Compound & Space group & Case & Theory & Result & measured \\
\hline
magnesium germanium nitride & R3m, No. 160 & ε$_{biax}$ = +2% in the (10$\bar{1}$0) plane & N12-SX & computed band gap 1.5 eV & MgGeN2 (Pna21): band gap 4.28 eV (film, optical transmittance) \\
GaAl$_{2}$Lu$_{2}$N$_{5}$ & R$\bar{3}$m, No. 166 & - & hybrid DFT (HSE06) & bulk modulus K 222 GPa & - \\
BaCdO2 & No. 62 & at the lattice parameters of SrCdO2 & HISS & computed band gap 3.2 eV & - \\
Cd$_{3}$Be$_{2}$STe$_{4}$ & Imm2, No. 44 & at p = 6 GPa & HSEsol & computed minimum vertical band gap 1.939 eV & - \\
Al$_{2}$In$_{3}$SbTe$_{6}$ & C2/m, No. 12 & - & DFT (LDA) & D(E) averaged from about 0.4 eV below to about 0.4 eV above E$_{F}$ 0.319 states/eV per atom; enthalpy of mixing ΔH$_{mix}$ from the R$\bar{3}$m end members InSbTe$_{2}$ and InAlTe$_{2}$ 11.72 meV/atom & - \\
Co$_{2}$NiGeSi$_{2}$ & P4mm, No. 99 & keeping the RuCo$_{2}$GeSi$_{2}$ lattice & HISS & computed band gap 0.0 eV & - \\
HgSbOSe & C2, No. 5 & - & TM & m$_{e}$* 0.31 m₀ & - \\
NbTiHfN$_{3}$ & I4mm, No. 107 & at p = 4.5 GPa & hybrid DFT (HSE06) & D(E) averaged from about 0.2 eV below to about 0.2 eV above E$_{F}$ 0.249 states/eV per atom & - \\
In$_{2}$Ag$_{2}$MgBa & P$\bar{3}$m1, No. 164 & - & optB86b-vdW & formation energy per atom -0.3 eV atom⁻¹ & - \\
anatase titania & - & +3% [001]/[100] shear strain & GFN1-xTB (tight binding) & computed band gap 1.7 eV & unstrained TiO2 (anatase, I41/amd): band gap 3.2 eV \\
LiTaRuPb & F-43m & - & DFT (r2SCAN) & mean atomic volume 16 Å3/atom & - \\
NiAl4Si & P4/mmm & - & TM & formation energy per atom -0.2 eV atom⁻¹ & - \\
Mg$_{2}$BaO$_{3}$ & Immm, No. 71 & +1.6% biaxial strain in (100), no Poisson relaxation & DFT-PBEsol & elastic strain energy 4.908 meV/atom; average in-plane normal stress (+ tensile, − compressive) 3.947 GPa & - \\
Mo$_{2}$HfSi$_{2}$C$_{5}$ & P3m1, No. 156 & keeping the TiMo$_{2}$Si$_{2}$C$_{5}$ lattice & DFT (r2SCAN) & D(E) averaged from about 0.2 eV below to about 0.2 eV above E$_{F}$ 0.336 states/eV per atom & - \\
Al$_{3}$Ga$_{2}$InN$_{6}$ & P3m1, No. 156 & - & hybrid DFT (HSE06) & formation energy per atom -0.9 eV atom⁻¹ & - \\
TaSnS$_{3}$Se & P3m1, No. 156 & - & rVV10 & mean atomic volume 23 Å3/atom & - \\